Calculated properties

PET-MAD-S 1.6 (machine-learned potential) gives Ge2BiSbS5 in Cm a frequency of the lowest Γ-point optical mode (negative values denote imaginary frequencies) of -122.2 cm^-1.

rigid-ion Morse (force field) predicts that scheelite zirconium germanate ((001) biaxial strain, ε = +0.75%) has a frequency of the lowest Γ-point optical mode (negative values denote imaginary frequencies) of 169.4 cm^-1.

r2SCAN+D3(BJ)-ATM gives potassium azide in R-3m (+2.25% [1-100]/[11-20] shear strain) a ΔE vs. the undeformed cell of 0.146 meV/atom and a shear stress σs of 0.105 GPa.

GGA-PBEsol predicts that LiRhSe2 in R3m has an elastic tensor component C13 of 33.23 GPa, an elastic tensor component C33 of 92.40 GPa, an elastic tensor component C44 of 1.64 GPa and a Poisson's ratio (Voigt–Reuss–Hill average) of 0.397.

Experiment gives unstrained GaAs0.5Sb0.5 (alloy, F-43m) a band gap of 0.81 eV. HSE06 hybrid DFT gives ordered GaAs0.5Sb0.5 in R-3m (with the lattice vectors of Al2AsSb) a theoretical energy gap of 0.00 eV.

GGA-PBEsol predicts that Ta4Au in I4/m (+1% biaxial strain in the (110) plane) has a frequency of the lowest Γ-point optical mode (negative values denote imaginary frequencies) of 99.19 cm^-1.

GGA-PBEsol gives Sr3VAsO8 in R3m (remark: doubtful) a directional harmonic mean hole mass ⟨1/mh*⟩⁻¹ of 2.179 m_e.

r2SCAN meta-GGA gives CdHg3S3Te in Pmn2_1 a theoretical energy gap of 0.15 eV.

HISS+SOC predicts that BaMgZnAl in F-43m (pressure: 1.5 GPa) has a N(E) within ~0.2 eV of EF of 0.404 states/eV per atom and a Fermi-surface average of vF of 7.972 10⁵ m/s.

r2SCAN meta-GGA predicts that CdPbF6 in R-3 (under biaxial strain of +3% in the (0001) plane, other dimensions fixed) (remark: without LO-TO splitting) has a highest phonon wavenumber at q = 0 (without LO–TO splitting) of 541 cm^-1.

DFT-LDA gives TiWCu in P4/nmm (remark: doubtful: it includes the strain energy of another functional's geometry) a formation energy of -0.13 eV per atom.

r2SCAN-L predicts that ordered Ge0.3Si0.7 in R3m ((0001) biaxial strain, ε = -0.75%) has a ΔE vs. the undeformed cell of 2.061 meV/atom and a mean biaxial stress (tension positive) of -1.656 GPa.

evGW0@r2SCAN predicts that Pb2GeSe2Te in P3m1 has a theoretical energy gap of 0.94 eV.

In the lab, unstrained ZrCoBi (F-43m) shows a thermal conductivity of 8.9 W/(m K) (polycrystal, 295 K, less the electrons' part, laser flash). PET-MAD-S 1.6 (machine-learned potential) predicts that ZrCoBi in F-43m (under uniaxial strain of +1% in the [110] direction) has a κl,avg (300 K) of 14.91 W m-1 K-1 and a mean phonon thermal conductivity κph at room temperature, excluding phonon-isotope scattering of 15.16 W m-1 K-1.

HSE06 hybrid DFT predicts that W2TiSiC4 in P3m1 (-1% biaxial strain in the (0001) plane) (remark: without LO-TO splitting) has a highest phonon wavenumber at q = 0 (without LO–TO splitting) of 788 cm^-1.

r2SCAN meta-GGA predicts that NiAgCu3 in Imm2 has a frequency of the lowest Γ-point optical mode (negative values denote imaginary frequencies) of 103.6 cm^-1.

MACE-MPA-0 (machine-learned potential) predicts that CsLiOsO4 in I-4 has an incompressibility of 24 GPa.

When FePt (P4/mmm) at ambient pressure is measured, the volume is 13.70 Å³/atom (diffraction). MEAM (force field) predicts that L10 FePt in P4/mmm (at 3 GPa) has a cell volume per atom of 13.2 Å³/atom.

HSE12s predicts that WAlB4 in P6/mmm has an incompressibility of 259 GPa.

Experimentally, unstrained Nb3In (Pm-3n) has a band gap of 0 eV (a metal, no gap). GGA-PBEsol predicts that Nb3In in Pm-3n (+1% biaxial strain in the (110) plane, other dimensions held) has a theoretical energy gap of 0.00 eV.

rev-vdW-DF2 gives Ti3SiN2 in P6_3/mmc (remark: doubtful: it includes the strain energy of another functional's geometry) a formation energy of -1.54 eV per atom.

Stillinger-Weber (force field) predicts that Zn3Se2Te in Imm2 has a GH of 33.11 GPa, a Young's modulus E in the Hill approximation of 86.53 GPa, a Poisson's ratio (Voigt–Reuss–Hill average) of 0.307, a polycrystalline longitudinal sound velocity of 4.694 km s⁻¹, a speed of sound (shear waves, polycrystal) of 2.479 km s⁻¹ and a Debye temperature from elastic constants of 283.1 K.

DFT-LDA predicts that ZrPt3S8 in P-3m1 has a cell volume per atom of 18.2 Å³/atom.

In the lab, unstrained BaMnGe (P4/nmm) shows an ordered moment of 3.7 μB (powder, for Mn, neutron diffraction). GGA-PBEsol predicts that BaMnGe in P4/nmm ((100) biaxial strain, ε = -2%) has a N(E) within ~0.2 eV of EF of 0.864 states/eV per atom, a degree of spin polarisation around EF of -39.14 %, a maximum site-projected spin moment of 2.337 μ_B, a ΔE vs. the undeformed cell of 3.860 meV/atom and a mean biaxial stress (tension positive) of -1.104 GPa.

r2SCAN+D3(BJ) gives As5P3 in P3m1 (uniaxially strained by +3% along [11-20], zero transverse strain) a frequency of the lowest Γ-point optical mode (negative values denote imaginary frequencies) of 83.48 cm^-1.

r2SCAN meta-GGA gives TaNbAsSb in Imm2 a unit-cell parameter a of 3.585 Å, a lattice parameter b of 3.562 Å, a cell length c of 12.14 Å, a theoretical density of 10.08 g/cm^3, a mean nearest-neighbor separation of 2.667 Å and a Sb–neighbour distance averaged over the 6 closest atoms of 2.780 Å.

AM05 predicts that Ti3Ta2NbMn3Ru3 in Cmm2 (remark: doubtful: it includes the strain energy of another functional's geometry) has an E_mix (ref. TiNbMnRu and TiTaMnRu, both P4mm) of 0.547 meV/atom.

HSE06 hybrid DFT predicts that ZrTi5N6 in P4/mmm has a formation energy of -1.80 eV per atom.

In experiments on AgAuCl4 (C2/c), the volume is 24.88 Å³/atom (diffraction). PET-OMAD-S+D3(BJ) (machine-learned potential) gives silver tetrachloroaurate in C2/c a cell volume per atom of 22.2 Å³/atom.

GGA-PBEsol predicts that Re3SnGe2 in P6/mmm has a frequency of the lowest Γ-point optical mode (negative values denote imaginary frequencies) of -91.01 cm^-1.

r2SCAN meta-GGA gives RhNiCd2 in P4/mmm (remark: without LO-TO splitting) a highest phonon wavenumber at q = 0 (without LO–TO splitting) of 223 cm^-1.

GGA-PBEsol predicts that GeSe2O6 in P2_1/c ((100) biaxial strain, ε = -0.5%) has a frequency of the lowest Γ-point optical mode (negative values denote imaginary frequencies) of 77.53 cm^-1, a direction-averaged optical dielectric constant of 3.693 and a direction-averaged n(0) of 1.922.